Crystal; Space group; Case; observed; Method; Remark; ω_max(Γ) [cm-1]
ScCuOTe; Pmm2, #25; -; -; DFT (r2SCAN); without LO-TO splitting; 414
mercury bismuth bromide Hg₂BiBr; R3̄m, #166; -; -; MACE-MPA-0 (machine-learned potential); without LO-TO splitting; 64
Ge₃Si₅; Pmm2, #25; -; -; PET-OMat-S (machine-learned potential); without LO-TO splitting; 479
Ga₂Al₂PAs₃; P4̄m2, #115; (001) biaxial strain, ε = +1%; -; DFT-PBEsol; without LO-TO splitting; 411
Hg₃NF₃; Pm3̄m, #221; -; -; DFT (LDA); "doubtful; without LO-TO splitting"; 333
lead gallium vanadium oxide Pb₂GaVO₆; P4/mmm, #123; -; -; PET-OMat-S (machine-learned potential); without LO-TO splitting; 646
lithium silver gold chloride LiAgAu₂Cl₈; P1̄, #2; -; -; SevenNet-0+D3(BJ) (machine-learned potential); without LO-TO splitting; 321
SiGe; Pmma, #51; (010) biaxial strain, ε = +3%; Si0.5Ge0.5 (diamond-type random alloy, Fd-3m): highest zone-centre phonon 490 cm⁻¹ (film, 300 K, Raman scattering); GFN1-xTB (tight binding); without LO-TO splitting; 376